compound  symmetry  case  functional  remark  mean atomic volume [Å³/atom]  experiment
WHf3O8  Cmmm  -  DFT-PBEsol  -  12.1  -
InGa2Al2Sb5  Imm2  ε_biax = +2% in the (100) plane  DFT-PBEsol  -  30.9  -
TiMo3N4  P2/m  ε_biax = -2.4% in the (100) plane  DFT-r2SCAN  -  9.6  -
W4Se5S3  Cm  -  GFN1-xTB (tight binding)  -  18.1  -
Cr4GaSe8  F-43m  -  DFT-PBEsol  -  18.0  -
TlInNP  R3m  at 3 GPa  DFT-PBEsol  -  20.2  -
SnGeTe2  Pmn21  at 4 GPa  DFT (LDA)  -  25.8  -
GeZrO4  P-4m2  -  LDA+U  -  10.2  GeZrO4 (I41/a): volume = 10.41 Å³/atom (diffraction)
HfSnSe4  P-3m1  at 1.5 GPa  DFT (LDA)  -  23.1  -
PtIn2  Fm-3m  -  DFT-PBE  -  22.7  volume = 21.37 Å³/atom (diffraction)
VIrSi2  Pmc21  -  DFT-PBEsol  -  13.2  -
Ti2NbTa2C5  R3m  at 3 GPa  PET-OMat-S (machine-learned potential)  -  10.8  -
FeAlF5  Immm  +1.5% strain applied along the [010] axis  PET-OMat-S (machine-learned potential)  -  12.5  unstrained FeAlF5 (Immm): volume = 11.71 Å³/atom (diffraction)
2H-tungsten diselenide  -  -  PBE+D3(BJ)  -  19.9  volume = 20.15 Å³/atom (diffraction)
Ir3Co  Cmmm  ε_biax = +0.75% in the (001) plane  DFT-PBEsol  -  13.4  -
scandium aluminate  R32  R3 ordering, 43% unlike pairs  rigid-ion Morse (force field)  -  10.1  ScAlO3 (Pnma): volume = 9.30 Å³/atom (293 K, diffraction)
Li6GeWS8  P-42m  -  DFT-PBE  -  27.5  -
Fe2SSe  P-6m2  -  DFT (LDA)  -  12.4  -
ZrTiC2  C2/m  -  r2SCAN+rVV10  -  11.6  -
FePtGeSi  P21  -  DFT-PBE  doubtful  13.7  -
hexagonal YGaO3  P63cm  -  DFT-PBEsol  -  12.2  -
Zn5S4Se  Cm  -  DFT-PBEsol  -  19.8  -
TaVO5  P21/m  at 4.5 GPa  PET-OMat-S (machine-learned potential)  -  12.9  TaVO5 (Pnma) at ambient pressure: volume = 16.19 Å³/atom (diffraction)
W3Mo3B2P2  Amm2  ε_biax = -1% in the (001) plane  DFT-PBEsol  -  12.5  -
BAl3N4  P-43m  at 4 GPa  DFT (LDA)  -  8.9  -
ScGe2SbSe5  P3m1  -1.5% strain applied along the [1-100] axis  DFT (LDA)  -  22.8  -
hcp Ru  P63/mmc  at 5 GPa  DFT-PBE  -  13.5  Ru (P63/mmc) at ambient pressure: volume = 13.55 Å³/atom (diffraction)
Al2Co  P4/mmm  -  DFT-r2SCAN  -  14.6  -
spinel zinc indate  -  +1% strain applied along the [110] axis  PET-OMAD-S (machine-learned potential)  -  12.8  -
Mg3Zn5O8  Pm  Pm ordering, 42% unlike pairs  rigid-ion Morse (force field)  -  11.8  -
CaCd2ZnO4  P3m1  -  DFT-PBE  -  16.0  -
rock-salt lanthanum phosphide  -  ε_biax = +1.5% in the (001) plane  DFT-PBE  -  28.4  unstrained LaP (Fm-3m): volume = 27.34 Å³/atom (diffraction)